Computed values

When cubic Ta₆AgAu (Pm3̄, no. 200) is calculated with LDA, the electronic density of states near the Fermi level (within about 0.2 eV) is 1.516 states/eV per atom.
We ran PBEsol+SOC on Co4Cu (I4/m) and found that its electronic density of states near the Fermi level (within about 0.2 eV) is 0.982 states/eV per atom, its largest on-site spin moment is 1.618 μB and its largest orbital moment magnitude on any atom is 0.077 μB.
We ran GGA-PBEsol on monoclinic Co₂Pd₃Ni (C2/m, no. 12) and found that its electronic density of states near the Fermi level (within about 0.2 eV) is 1.128 states/eV per atom, its spin polarisation near the Fermi level is -71.58 % and its largest on-site spin moment is 1.924 μB.
When Pt4RhCu5 (C2/m) is calculated with r²SCAN, the electronic density of states near the Fermi level (within about 0.2 eV) is 0.801 states/eV per atom.
We ran rMGGAC on orthorhombic Ni₃AgCu₂Al₂ (Pmmm, no. 47) (on the lattice of Pt3AgCu2Al2) and found that its electronic density of states near the Fermi level (within about 0.2 eV) is 0.486 states/eV per atom.
When Ru6CoNi3 (P4mm) (-2.4% biaxial strain in the (001) plane) is calculated with SOGGA, the electronic density of states near the Fermi level (within about 0.2 eV) is 1.313 states/eV per atom and the spin polarisation near the Fermi level is -3.78 %.
When Ti4FeCu3 (P4/mmm) is calculated with r²SCAN (remark: doubtful), the electronic density of states near the Fermi level (within about 0.2 eV) is 0.811 states/eV per atom, the spin polarisation near the Fermi level is -4.78 % and the largest on-site spin moment is 1.692 μB.
When orthorhombic ordered Mg₃PdAl₀.₅Ga₀.₅ (Pmm2, no. 25) (-1% uniaxial strain along [010]) is calculated with HSE12s, the electronic density of states near the Fermi level (within about 0.2 eV) is 0.319 states/eV per atom and the longitudinal stress in uniaxial tension (+) or compression (−) is -0.728 GPa.
When orthorhombic V₂WSi₆ (C222, no. 21) (-1% uniaxial strain along [001]) is calculated with rMS-RPBEl, the electronic density of states near the Fermi level (within about 0.2 eV) is 0.415 states/eV per atom.
When hexagonal WPt₅ (P6̄2m, no. 189) is calculated with AM05, the electronic density of states near the Fermi level (within about 0.2 eV) is 1.101 states/eV per atom.
When tetragonal manganese aluminum (P4/mmm, no. 123) (-1.5% uniaxial strain along [110]) is calculated with PBEsol+SOC, the electronic density of states near the Fermi level (within about 0.2 eV) is 0.538 states/eV per atom, the largest on-site spin moment is 2.257 μB and the largest orbital moment magnitude on any atom is 0.028 μB. In experiments on unstrained MnAl (τ, P4/mmm), the ordered moment is 1.94 μB (for Mn).
We ran rVV10 on orthorhombic TaWCo₃Al₃ (Pmm2, no. 25) and found that its electronic density of states near the Fermi level (within about 0.2 eV) is 0.851 states/eV per atom, its spin polarisation near the Fermi level is -18.92 % and its largest on-site spin moment is 1.136 μB.
We ran GGA-PBEsol on rhombohedral Ti₃TaC₂N₂ (R3̄m, no. 166) (+2.25% biaxial strain in the (10-10) plane) and found that its electronic density of states near the Fermi level (within about 0.2 eV) is 0.362 states/eV per atom, its energy relative to the unstrained structure is 18.53 meV per atom and its average in-plane stress (tensile positive) is 12.99 GPa.
We ran LAK on CrSi (P213) (-1.5% uniaxial strain along [110]) and found that its electronic density of states near the Fermi level (within about 0.2 eV) is 0.902 states/eV per atom.
When monoclinic Ba₂Hg₂PBiO (Cm, no. 8) is calculated with GGA-PBEsol (remark: doubtful: the cells may differ in a second way, such as a distortion that only some of them made, so their differences needn't come from the stated change), the electronic density of states near the Fermi level (within about 0.2 eV) is 0.080 states/eV per atom.
When orthorhombic AgIn₅ (Cmmm, no. 65) is calculated with TM, the electronic density of states near the Fermi level (within about 0.2 eV) is 0.431 states/eV per atom.
We ran MS0 on tetragonal Ti₅CoSi₂ (P4̄m2, no. 115) and found that its electronic density of states near the Fermi level (within about 0.2 eV) is 1.260 states/eV per atom.
We ran r²SCAN on tetragonal AgCu₅P (P4/mmm, no. 123) and found that its electronic density of states near the Fermi level (within about 0.2 eV) is 0.315 states/eV per atom.
When tetragonal IrRu (I4₁/amd, no. 141) is calculated with LDA, the electronic density of states near the Fermi level (within about 0.2 eV) is 0.894 states/eV per atom and the Fermi-surface average of vF is 6.645 10⁵ m/s.
When monoclinic ordered Sb₃Te₀.₅Se₁.₅ (Pm, no. 6) (+1.2% biaxial strain in the (100) plane) is calculated with WC, the electronic density of states near the Fermi level (within about 0.2 eV) is 0.431 states/eV per atom.
When TiNi2Pt (P4/mmm) is calculated with GGA-PBEsol, the electronic density of states near the Fermi level (within about 0.2 eV) is 0.331 states/eV per atom, the Fermi-surface average of vF is 2.392 10⁵ m/s, the Hill shear modulus is 119.7 GPa, the VRH-averaged elastic modulus E is 306.6 GPa, the elastic stiffness constant C11 is 356.2 GPa and the elastic stiffness constant C12 is 176.6 GPa.
We ran BEEF-vdW on Ti3STe5 (P3m1) (+1% biaxial strain in the (0001) plane) and found that its electronic density of states near the Fermi level (within about 0.2 eV) is 0.503 states/eV per atom.
We ran LDA (VWN)+SOC on NbNi2Al (P4/mmm) and found that its electronic density of states near the Fermi level (within about 0.2 eV) is 0.684 states/eV per atom.
We ran OFR2 on monoclinic Mo₂Cr₂C₃ (C2/m, no. 12) and found that its electronic density of states near the Fermi level (within about 0.2 eV) is 0.682 states/eV per atom.
We ran r2SCAN+rVV10 on cubic Ti₆NiAl (Pm3̄, no. 200) (+1% biaxial strain in the (001) plane, other dimensions held) and found that its electronic density of states near the Fermi level (within about 0.2 eV) is 1.261 states/eV per atom, its energy relative to the unstrained structure is 2.624 meV per atom and its average in-plane stress (tensile positive) is 2.815 GPa.
When hexagonal VPd₃ (P6₃/mmc, no. 194) is calculated with rVV10, the electronic density of states near the Fermi level (within about 0.2 eV) is 0.819 states/eV per atom, the spin polarisation near the Fermi level is 61.63 %, the Hill shear modulus is 62.20 GPa, the VRH-averaged elastic modulus E is 167.2 GPa, the elastic stiffness constant C11 is 282.8 GPa and the elastic stiffness constant C12 is 131.4 GPa. In experiments on VPd3 (I4/mmm), the shear modulus is 75.5 GPa (ultrasonic sound velocities at 10 MHz).
We ran SG4 on Nb5C4N (R-3m) (at 5 GPa) and found that its electronic density of states near the Fermi level (within about 0.2 eV) is 0.366 states/eV per atom.
We ran BEEF-vdW on orthorhombic BaCd₂Al (Cmcm, no. 63) and found that its electronic density of states near the Fermi level (within about 0.2 eV) is 0.638 states/eV per atom.
When orthorhombic Y₄PtAl₃ (Pmm2, no. 25) (-4.5% biaxial strain in the (010) plane) is calculated with r²SCAN, the electronic density of states near the Fermi level (within about 0.2 eV) is 0.739 states/eV per atom, the energy relative to the unstrained structure is 40.11 meV per atom and the average in-plane stress (tensile positive) is -6.328 GPa.
We ran LDA on tetragonal Ni₄Cu₅ (I4/mmm, no. 139) and found that its electronic density of states near the Fermi level (within about 0.2 eV) is 1.143 states/eV per atom, its spin polarisation near the Fermi level is -5.40 % and its largest on-site spin moment is 0.031 μB.
When FeB-type titanium monosilicide (Pnma, no. 62) (+3.6% shear strain between [001] and [100]) is calculated with GGA-PBEsol, the electronic density of states near the Fermi level (within about 0.2 eV) is 0.305 states/eV per atom, the energy relative to the unstrained structure is 6.017 meV per atom and the shear stress component is 3.663 GPa.
When trigonal MoW₂S₄Se₂ (P3̄m1, no. 164) is calculated with rMS-RPBEl, the electronic density of states near the Fermi level (within about 0.2 eV) is 0.402 states/eV per atom.